Simulation summary

When W12Po2Se11S11 (space group P31m) is calculated with r2SCAN+D4, the bulk modulus is 50 GPa.

When NiBiNaTeO6 (space group R3) is calculated with HSE, the theoretical least direct gap is 4.00 eV, the density is 7.07 g/cm³ and the energy above competing phases is 58 meV/atom.

We ran r²SCAN on GaIrRu3Ge3 (space group R3) and found that its formation energy is -0.3 eV/atom.

When KGdC2O6 (space group C2/c) is calculated with r²SCAN, the shear modulus is 25 GPa and the Young's modulus is 65 GPa.

We ran r²SCAN on TiGaTe2 (space group P6_3/mmc) and found that its shear modulus is 25 GPa and its Young's modulus is 62 GPa.

We ran r2SCAN+rVV10 on Ir2Os (space group Cmcm) and found that its shear modulus is 242 GPa and its Young's modulus is 607 GPa.

We ran r²SCAN on the CoMg4LiF12 (310) surface (space group P2_12_12) and found that its adsorption energy of CO by the try's functional is -1.21 eV and its length of the adsorbed CO's bond is 1.120 Å.

We ran HSE on RbNd2PTe2 (space group P-3m1) (remark: 4f levels left out) and found that its theoretical least direct gap is 1.55 eV and its theoretical band gap with spin-orbit coupling is 0.48 eV.

We ran r²SCAN on PdRu2 (space group P-3m1) and found that its formation energy is 0.1 eV/atom.

When GaMgOSCl (space group P-3m1) is calculated with r2SCAN+rVV10, the formation energy is -1.8 eV/atom.

When the orthorhombic perovskite strontium hafnate (100) surface (space group Pnma) is calculated with the study of adsorption in HSE06 (starting from r2SCAN's structures), the adsorption energy of F by HSE06 is 0.33 eV.

When Cs2HfO4 (space group Cmcm) is calculated with HSE, the theoretical band gap is 4.9 eV.

We ran HSE on Be5Se3F10 (space group R-3) and found that its volume is 16 Å³/atom.

When Zr22Y15N40 (space group R-3m) is calculated with r²SCAN, the volume is 14 Å³/atom.

When the Zr3AgTe6 (0001) surface (space group P-31m) is calculated with the study of adsorption in HSE06+D4 (starting from r2SCAN's structures), the adsorption energy of H by HSE06+D4 is 0.69 eV, the adsorption energy of CO by HSE06+D4 is -0.71 eV and the adsorption energy of H less that of CO by HSE06+D4 is 1.40 eV.

We ran GW (G0W0 from r2SCAN) on chalcopyrite BeGeAs2 (start: r²SCAN) and found that its theoretical band gap is 1.5 eV.

We ran r²SCAN on the (13-3) surface of Ca2PaN3 (space group C2/c) and found that its surface energy is 0.9 J/m2.

We ran r²SCAN on MgLiB3C3 (space group R-3c) and found that its bulk modulus is 159 GPa.

We ran HSE on BiAg2Br2F3 (space group P-1) and found that its formation energy is -1.4 eV/atom.

We ran r²SCAN on Al12Co10SrLi7 (space group Amm2) and found that its density is 3.93 g/cm³, its energy above competing phases is 41 meV/atom, its cohesive energy is 3.79 eV/atom and its states at Fermi level is 0.32 per eV per atom.

We ran an optimally tuned hybrid (PBE-based, with a spin-orbit correction) on CdLi4Ge2Te2Se5 (space group Cc) and found that its theoretical excess of the least direct gap over the band gap, by the optimally tuned hybrid is 0.16 eV.

We ran HSE on Be2TeSe (space group I-42d) and found that its theoretical band gap is 3.0 eV.

As measured, MnO2 (Pnma) has a volume of 9.87 Å³/atom (diffraction). When ramsdellite manganese dioxide is calculated with r2SCAN+rVV10, the volume is 10 Å³/atom.

When Ru2NaK3O8 (space group C2/c) is calculated with r²SCAN, the volume is 16 Å³/atom.